crystal & space group & functional & volume [Å³/atom] & measured \\
\hline
Zn2InHgAl2 & P4mm & r2SCAN & 18.8 & - \\
polar orthorhombic HfO$_{2}$ & Pca2$_{1}$, orthorhombic & LDA & 10.6 & HfO2 (P21/c): volume 11.53 Å³/atom (diffraction) \\
strontium calcium telluride SrCaTe$_{2}$ & R3m, rhombohedral & optB88-vdW & 35.3 & - \\
SiS$_{2}$ & P2$_{1}$/c, monoclinic & r²SCAN+D3(BJ) & 22.8 & SiS2 (I-42d): volume 21.34 Å³/atom (diffraction) \\
SrCaLi$_{2}$Sn$_{2}$ intermetallic & P$\bar{3}$m1, trigonal & PET-OMAD-S (machine-learned potential) & 26.0 & - \\
K2CuBr & Cmcm & B3LYP & 38.2 & - \\
HfNi$_{3}$ intermetallic & Pm$\bar{3}$m, cubic & SCAN & 12.3 & - \\
Li$_{2}$SiS$_{3}$ & Imm2, orthorhombic & r2SCAN & 19.2 & - \\